With r²SCAN, we obtain for orthorhombic GeSi2C3 (space group Cmc2_1) a bulk modulus K of 215 GPa.

Calculations on BiPtTe (space group P3m1) with r²SCAN yield a ρ of 11.07 g cm⁻³, an E_compound − E_competing phases of -3 meV atom⁻¹, an E_coh per atom of 3.77 eV atom⁻¹ and a DOS(EF) of 0.45 per eV per atom. Measurements on BiPtTe (maslovite, Pa-3) find a density of 11.81 g/cm³ (calculated from X-ray cell).

With r²SCAN, we obtain for hexagonal Co2B (space group P6_222) a volume per atom of 8.6 Å3/atom. As measured, Co2B (I4/mcm) has a volume of 8.85 Å³/atom (diffraction).

With r²SCAN+rVV10, we obtain for tetragonal BaCuGeO (space group P4/nmm) (remark: the magnetic order is undecided) a magnetic moment per atom of 0.07 μ_B/atom.

Calculations on trigonal Ti2Pt3AlGe3 (space group P3m1) with r²SCAN yield a formation energy of -0.85 eV atom⁻¹.

Calculations on triclinic GdSb17As6TeS35 (space group P1) with r²SCAN+rVV10 (remark: the magnetic order is undecided) yield a largest atom-resolved magnetic moment of 6.98 μB, a volume magnetization μ0M of 0.06 T and an energy advantage of parallel spin alignment over the best alternative arrangement of 0.0 meV per magnetic atom.

With HSEsol, we obtain for Ba12Zn12PdZrS28 (space group I4/m) a theoretical VBM–CBM gap of 1.18 eV.

Calculations on Er2UPt9 (space group P4/mmm) with r²SCAN yield a volume per atom of 17.1 Å3/atom.

Calculations on the (20-1) surface plane of triclinic ordered Sn0.25Ge0.75Se2O6 (space group P-1) with r²SCAN+rVV10 yield a γ_surf of 0.92 J m⁻².

Calculations on tetragonal P2O5 (space group P4_12_12) with G0W0@r²SCAN yield a min. Eg^dir (G0W0, r2SCAN start) of 7.99 eV and a direct QP gap minus fundamental QP gap (G_0W_0 from r2SCAN) of 0.00 eV.

With r²SCAN+U, we obtain for Mn4O7 (space group R-3) a formation energy of -1.89 eV atom⁻¹.

Calculations on the (100) surface of La3GeN (space group Pm-3m) with r²SCAN yield a γ_surf of 0.75 J m⁻².

Calculations on Si on P's site in ZnGaAlGeP4 (space group I-4) with r²SCAN+rVV10, against HSE06's band edges yield an energy of the defect's acceptor level (E_VBM = 0) of 0.51 eV and a deepest defect level measured from the nearest band edge of 0.51 eV.

With r²SCAN, we obtain for the (11-21) surface plane of hexagonal Ca27HgC27Se8 (space group P-6m2) (remark: perhaps lowered by a distortion) a γ_surf of 0.83 J m⁻².

With r²SCAN, we obtain for chopinite Mg3(PO4)2 a theoretical VBM–CBM gap of 6.17 eV.

Calculations on UOs2SiC (space group Cmcm) with r²SCAN yield a rigidity modulus of 91 GPa and a Young's modulus of elasticity of 240 GPa.